DFT results

LiP5 (Pna21, no. 33) was studied in PBE, where its cell parameter a equals 10.52 angstrom, its b lattice parameter equals 6.701 angstrom and its c equals 6.624 angstrom. In the lab, it shows a = 10.439, b = 6.584, c = 6.545 Å (diffraction, on the paper's own axes). Within r²SCAN, the (010) surface of HfTiCSi (Pmc21, no. 26) (slab thickness = 4.8 Å) is found to have a density of states N(E) averaged over approximately EF ± 0.2 eV of 0.825 states/eV per atom. Sb_Te (site 4 of 4) in Td-tungsten(IV) telluride (12.5% Sb-doped) was studied in LDA, where its density of states N(E) averaged over approximately EF ± 0.4 eV equals 0.306 states/eV per atom. Within PBEsol, TiCoSi (Pnma, no. 62) (remark: doubtful: it includes the strain energy of another functional's geometry) is found to have a ΔHf of -0.88 eV per atom.